| Compound | Space group | Case | Theory | Calculated energy band gap [eV] | experimental value |
|---|---|---|---|---|---|
| orthorhombic copper(II) fluoride | Pbca | -1% uniaxial strain parallel to [100] | LDA+U | 2.53 | - |
| tetragonal Pb2ScSbO6 | P4/mmm | P4/mmm configuration, 33% heteroatomic pairs | GLLB-SC | 2.89 | - |
| orthorhombic TaLaN2F2 | Cmc21 | - | HSE06@PBE | 3.81 | - |
| Zr5Nb3 | Pm | on the lattice of Ti5Nb3 | DFT-LDA | 0.00 | - |
| orthorhombic Ga2ScN3 | Imm2 | - | GGA-PBEsol | 2.40 | - |
| rhombohedral Al2PAs | R3m | -0.5% uniaxial strain parallel to [0001] | DFT-LDA | 1.25 | - |
| HfSeTe | P-6m2 | on the lattice of MoSeTe | GGA-PBE | 0.00 | - |
| SrC2N2Te2 | C2/c | - | HSE06@PBE | 3.11 | - |
| monoclinic SiGe5P8 | Cc | - | HSE06@PBE | 0.38 | - |
| cubic CuK2SbCl6 | Fm-3m | - | HSE03 | 1.41 | - |
| CuPt-ordered AlGaAs2 | - | - | AM05 | 0.90 | - |
| cubic RuAl3Sc4 | Im-3m | - | r2SCAN meta-GGA | 0.00 | - |
| molybdenum diselenide | - | nanosheet, biaxial strain ε∥ = -1% | HSE06@PBE | 2.00 | - |
| trigonal Sb8Se3Te | P3m1 | - | GGA-PBE | 0.00 | - |
| Ga3AlN4 | Pm | -2% biaxial strain in the (001) plane | GGA-PBEsol | 2.51 | Ga3AlN4 (alloy, P63mc): band gap = 3.95 eV (film, 106 nm, 300 K, spectroscopic ellipsometry) |
| trigonal SnEuNSb | P3m1 | - | r2SCAN meta-GGA | 0.00 | - |